Calculated properties

When Mo₂HfN₃ [P3̄m1, #164] is calculated with DFT (PBE), the density of states within about 0.4 eV of the Fermi level is 0.375 states/eV per atom and the energy relative to the P-6m2 order is -13.38 meV/atom. We ran PET-MAD-S 1.6 (machine-learned potential) on Pb3Sn [P-4m2] (remark: without LO-TO splitting) and found that its top optical phonon is 148 cm-1. When AlGaIn₂P₄ [P4̄m2, #115] (biaxially strained by +1% in the (001) plane) is calculated with GFN1-xTB (tight binding), the volume is 24.0 Å³/atom. We ran DFT (PBEsol) on Hf [Im-3m] and found that its density is 13.85 g/cm³, its mean distance to the nearest neighbour is 3.029 Å, its lattice constant a is 3.498 Å and its mean distance from the Hf site to its 8 nearest neighbours is 3.029 Å. As measured, it has a density of 12.61 g/cm³ (bcc, 2273 K) and a = 3.615 Å (β, A2 (bcc), high-temperature phase). We ran PET-OMat-S (machine-learned potential) on In₄PAs₂Sb [Amm2, #38] and found that its bulk modulus is 46 GPa. When alpha-domeykite (Cu₃As) (ε_[001] = -0.75%, uniaxial) is calculated with DFT (LDA), the volume is 13.0 Å³/atom. Experimentally, unstrained Cu3As (I-43d) has a volume of 13.91 Å³/atom (diffraction). When a sheet of ordered InSe₀.₅S₀.₅ is calculated with PBE+D3, the mean electron mass is 0.21 m_e. We ran DFT (PBE) on perovskite CdCsF₃ and found that its mean electron mass is 0.41 m_e. We ran TPSS on Nb₃Hf [P4/mmm, #123] and found that its density of states within about 0.2 eV of the Fermi level is 1.487 states/eV per atom and its mean Fermi velocity is 4.154 10⁵ m/s. When MgBa₂Te₃ [P6̄, #174] is calculated with DFT (PBE), the hole mass (harmonic mean over directions) is 0.879 m_e. We ran DFT (PBEsol) on cubic HfBaS₃ and found that its calculated smallest direct gap is 0.915 eV. We ran DFT (LDA) on Sn₂CSi₅ [Cmm2, #35] (at 1 gigapascals) and found that its volume is 19.8 Å³/atom. We ran PET-OMat-S (machine-learned potential) on NiCoFe₂ [P4/mmm, #123] (remark: without LO-TO splitting) and found that its top optical phonon is 253 cm-1. We ran DFT (PBE) on Li₄NCl [R3̄m, #166] (biaxially strained by -1% in the (0001) plane) and found that its energy relative to the unstrained cell is 0.892 meV/atom and its mean in-plane stress, positive in tension is -1.141 GPa. When ordered GaTe₀.₅S₀.₅ [P6̄m2, #187] (biaxially strained by -1.5% in the (0001) plane) is calculated with PBE+D3(BJ), the lattice constant a is 3.792 Å, the lattice constant c is 16.14 Å, the density is 4.944 g/cm³, the mean distance to the nearest neighbour is 2.459 Å, the shortest distance from S to its first shell of neighbours is 2.403 Å and the longest distance from S to its first shell of neighbours is 2.403 Å. When Sb₂Se₂Te [R3m, #160] (biaxially strained by -1% in the (0001) plane) is calculated with PBE+D3(BJ), the lattice constant a is 4.066 Å, the lattice constant c is 28.91 Å, the density is 6.367 g/cm³, the mean distance to the nearest neighbour is 2.900 Å, the shortest distance from Te to its first shell of neighbours is 2.957 Å and the longest distance from Te to its first shell of neighbours is 2.957 Å. When unstrained Sb2Se2Te (R3m) is measured, a = 4.112, c = 29.495 Å (diffraction). When SrMnCu8Ga4 [I4/mcm] is calculated with DFT (PBE), the volume is 15.2 Å³/atom. When 24R-SiC [R3m] (+1.6% biaxial strain in the (10-10) plane) is calculated with DFT (PBE), the calculated smallest direct gap is 2.791 eV. Measurements on unstrained SiC (3C, F-43m) find a smallest direct gap of 6.0 eV (298 K). When ordered WS₁.₇₅Se₀.₂₅ [P3m1, #156] (at 2 gigapascals) is calculated with PBE+D3(BJ), the volume is 17.1 Å³/atom. When Al₂YLaO₆ [R32, #155] (-2.4% uniaxial deformation along [0001], cell otherwise fixed) is calculated with DFT (PBE), the mean distance to the nearest neighbour is 1.992 Å, the shortest distance from La to its first shell of neighbours is 2.412 Å and the longest distance from La to its first shell of neighbours is 2.412 Å. When a sheet of CrCoS₂Cl₂ is calculated with PBEsol+U (remark: doubtful), the density of states within about 0.2 eV of the Fermi level is 0.257 states/eV per atom and the spin polarisation near the Fermi level is 99.66 %. We ran PW91 on HgNa₂O₂ [I4/mmm, #139] (+2.4% biaxial strain in (001), no Poisson relaxation) (remark: doubtful) and found that its hole mass (harmonic mean over directions) is 1.988 m_e. We ran PET-OMat-S (machine-learned potential) on ordered Cd₀.₅Zn₀.₅Te [P3m1, #156] (-2.4% biaxial strain in (0001), no Poisson relaxation) (remark: without LO-TO splitting) and found that its top optical phonon is 174 cm-1. We ran DFT (PBEsol) on Ge2Si [Imma] (+0.75% shear strain between [001] and [100]) and found that its mean electron mass is 0.19 m_e.